Q: What does DFT-PBEsol give for the (10-10) surface of AlIn2Ga3As6 (P31m) (12.3 Å film)?
A: The conduction band minimum below the vacuum level is 3.98 eV.

Q: What does optB86b-vdW give for a neutral indium monovacancy in ordered In0.5Al0.5P0.5As0.5 (No. 156) (periodic cell with 36 atoms)?
A: The computed largest gap near EF is 0.522 eV and the computed E_LUMO − E_HOMO is 0.000 eV.

Q: What does DFT-r2SCAN give for SnGeSb4Se4Te4 (Cm) (remark: doubtful: it includes the strain energy of another functional's geometry)?
A: The mixing energy relative to GeSb2Se2Te2 and SnSb2Se2Te2 in the R3m structure is -0.075 meV atom⁻¹.

Task: estimate the DFT-PBE result for a (1 0 0)-oriented surface of TaNbN (tantalum niobium nitride) (No. 129) (film 6.3 angstroms in thickness).
Answer: specific surface energy 2.37 J m-2

Q: What does DFT-r2SCAN give for a (110) thin film of aluminum (Al) (thickness ~7 Å, In replacing the outermost Al atoms)?
A: The vacuum work function is 3.97 eV.

Task: estimate the HSE06@PBE result for a (0 1 0)-oriented surface of ordered In0.5Al0.5GaS3 (No. 8) (film 3.7 angstroms in thickness).
Answer: ionization potential (IP) 6.39 eV

Task: estimate the PBE+D3 result for the (11-20) surface of ZnAl (R-3m) (5.7 Å film).
Answer: vacuum work function 4.29 eV

Q: What does DFT-HSE06 give for the (010) surface of Lu2YN3 (Immm) (4.8 Å film)?
A: The conduction band minimum below the vacuum level is 1.79 eV.

Q: What does DFT-PBEsol give for a neutral N vacancy (next to 1 Hf and 5 Ti) in HfTi3N4 (P4/mmm) (32-atom cell, from the pure elements)?
A: The defect formation energy is 2.97 eV.

Q: What does DFT-PBEsol give for a (10-10)-oriented surface of CdZn2Se3 (cadmium zinc selenide) (No. 186) (film 7.1 angstroms in thickness)?
A: The specific surface energy is 0.31 J m-2.

Q: What does DFT-PBEsol give for a (0 1 0)-oriented surface of ordered Sn0.5Si0.5O2 (No. 14) (film 9.1 angstroms in thickness)?
A: The conduction band minimum below the vacuum level is 5.82 eV.

Task: estimate the PET-OMat-S (machine-learned potential) result for Hf4Zr3IrSi8 (hafnium zirconium iridium silicide) (No. 6).
Answer: polycrystalline shear modulus in the Voigt-Reuss-Hill approximation 73.46 GPa, E_VRH 189.2 GPa, maximum phonon frequency at Γ (simulation cell) 403.3 cm^-1, Poisson's ratio from the Hill-averaged bulk and shear moduli 0.288, longitudinal sound speed in the polycrystalline material 5.351 km/s and isotropic aggregate VS 2.921 km/s

Q: What does DFT-PBEsol give for Al2B3As5 (R3m)?
A: The unit-cell edge length a is 3.610 Å, the lattice parameter c is 45.63 Å, the ρ_calc is 4.460 g/cm^3, the mean nearest-neighbour distance is 2.148 Å and the min. internuclear distance is 2.071 Å.

Task: estimate the DFT-PBEsol result for a substitutional antimony impurity at the tin site (next to 1 Ge and 3 Si) in ordered Sn0.5Ge0.25Si0.25 (No. 160) (x_Sb = 6.25%).
Answer: DOS near EF (about ±0.4 eV) 0.186 states/eV per atom

Q: What does GW (G0W0 from PBE) give for Al3GaN4 (Pm-3m)?
A: The computed band gap Eg is 3.34 eV.
In the lab, Al3GaN4 (alloy, P63mc) shows a band gap of 5.2 eV (film, doped, 295 K, photoluminescence).

Q: What does DFT-PBE give for a (1 0 0)-oriented surface of ZrGeSb (No. 129) (film 3.8 angstroms in thickness)?
A: The vacuum work function is 4.00 eV.

Q: What does DFT-PBEsol give for the (110) surface of Ni (Fm-3m) (14.7 Å film)?
A: The mean nearest-neighbour distance is 2.406 Å, the geometric slab thickness excluding atomic radii is 13.28 Å and the min. internuclear distance is 2.361 Å.

Q: What does SevenNet-0 (machine-learned potential) give for Fe2PtPd (Pmmm)?
A: The wavenumber of the lowest-lying optical phonon at the Brillouin zone centre (negative if imaginary) is 64.18 cm^-1.

Task: estimate the DFT-PBE result for a substitutional sulfur impurity at the phosphorus site (site 1 of 2) in Ga3PSb2 (No. 156) (1 in every 6 substituted).
Answer: unit-cell edge length a 4.245 Å, lattice parameter c 20.79 Å, mean dopant–neighbour distance over the 4 closest atoms 2.624 Å and change in average atomic volume 0.711 %

Task: estimate the WC result for a 2D sheet of molybdenum disulfide (MoS2).
Answer: computed largest gap near EF 1.574 eV and computed E_LUMO − E_HOMO 1.574 eV

Task: estimate the DFT (LDA) result for a substitutional silicon impurity at the gallium site (site 1 of 2) in Ga2AlAs3 (gallium aluminum arsenide) (No. 156) (1 in every 8 substituted) (remark: doubtful: it includes the strain energy of another functional's geometry).
Answer: substitutional energy 1.23 eV

Q: What does HSE06@PBE give for a (1 0 0)-oriented surface of KMgSb (potassium magnesium antimonide) (No. 129) (film 14.5 angstroms in thickness)?
A: The ionization potential (IP) is 3.97 eV.

Q: What does DFT-r2SCAN give for a substitutional arsenic impurity at the tin site (site 2 of 7) in Ge5Sn7 (No. 8) (x_As = 14.3%)?
A: The DOS near EF (about ±0.4 eV) is 0.199 states/eV per atom.

Task: estimate the SevenNet-0 (machine-learned potential) result for SnGe2ZnO4 (Pmm2) (remark: doubtful: it includes the strain energy of another functional's geometry).
Answer: formation enthalpy -1.15 eV atom⁻¹